First-principles data

As measured, Sn3N4 (Fd-3m) has a band gap of 1.55 eV (γ, spinel). PBEsol gives gamma-Sn3N4 a calculated VBM–CBM gap of 0.47 eV.
PBEsol predicts that ordered Hf0.75Zr0.25O2 in No. 1 (applied [010]–[001] shear of +3%) (remark: doubtful) has a hole conductivity effective mass (directional harmonic mean) of 2.664 m₀.
When Zn3InGaO6 (R-3m) is measured, the electron mass is 0.2 m_e (Seebeck coefficient against carrier density). WC predicts that Zn3InGaO6 in No. 160 has an electron effective mass of 0.18 m₀.
PBEsol gives HfTa2N3 in P-3m1 an E_form of -1.34 eV/atom.
r2SCAN predicts that Ca3CrFeO6 in No. 167 has a total magnetic moment per atom of 0.18 μB per atom.
Experimentally, SiC (P63mc) has a band gap of 3.05 eV (6H, approximate). GLLB-SC predicts that 6H-SiC in No. 186 has a calculated VBM–CBM gap of 3.38 eV.
PBE predicts that rhombohedral Al4C3 in No. 166 (uniaxial strain ε = +1% along [0001]) has a mean lateral strain ε_lat of -0.118 %.
MACE-MPA-0 (machine-learned potential) predicts that RhCu5Al6 in Pmmm has a modulus of rigidity (Hill average) of 36.70 GPa, a Hill-averaged Young's modulus of 100.8 GPa, a Poisson's ratio (Hill) of 0.373, a longitudinal sound speed in the polycrystalline material of 5.459 km/s, a transverse wave speed cT in a polycrystalline solid of 2.453 km/s and a ΘD (elastic) of 348.4 K.
PBEsol predicts that Ag6InSn in No. 123 ((001) in-plane biaxial strain of -3%) has a calculated VBM–CBM gap of 0.00 eV.
r2SCAN+D3(BJ) predicts that CdZn2S2Te in No. 44 (remark: doubtful: it includes the strain energy of another functional's geometry) has an E_form of -0.76 eV/atom.
MACE-MPA-0 (machine-learned potential) gives HfSnTi2O8 in No. 3 a bulk modulus K of 165 GPa.
HSE06 gives SnSi4Ge5 in Cm a calculated minimum direct band gap of 1.217 eV.
LDA predicts that Pb3SnTi2O9 in No. 8 (uniaxial strain ε = -0.5% along [010]) (remark: doubtful: the cell may not be fully relaxed) has a mean atomic volume of 12.4 Å3/atom.
PBE+D3(BJ) predicts that WZrS3Te in No. 187 has an E_form of -0.91 eV/atom.
AM05 predicts that cubic Li2S ((001) in-plane biaxial strain of -1%) has a frequency of the lowest Γ-point optical mode (negative values denote imaginary frequencies) of 332.7 cm⁻¹, an average ε∞ of 3.884, a mean long-wavelength refractive index of 1.971 and an optical birefringence (extraordinary minus ordinary) of 0.003.
PBE+U gives BeGd2Ge3 in No. 69 a lattice parameter along the a axis of 8.170 Å, a cell parameter along the b axis of 8.223 Å and a lattice constant c of 14.14 Å.
r2SCAN predicts that an ultrathin sheet of ordered SnS0.5Se1.5 has a calculated minimum direct band gap of 1.163 eV.
Measurements on unstrained CdTeMoO6 (tetragonal, P-421m) find a band gap of 3.59 eV. LDA predicts that CdTeMoO6 in No. 113 ((001) in-plane biaxial strain of +2.4%) has a calculated minimum direct band gap of 3.143 eV.
PBE gives HgZnSTe in No. 160 a mean atomic volume of 28.0 Å3/atom.
PBEsol predicts that In2AlP3 in P3m1 has an electron effective mass of 0.10 m₀.
PBEsol gives NaSnP in No. 129 a mean atomic volume of 26.3 Å3/atom.
PBEsol predicts that TlGeI3 in No. 160 (uniaxial strain ε = -0.8% along [0001]) has a calculated minimum direct band gap of 0.428 eV.
PBE gives SiGe5N8 in Pm an electron effective mass of 0.27 m₀.
r2SCAN gives Co2PdNi in No. 11 a total magnetic moment per atom of 1.22 μB per atom.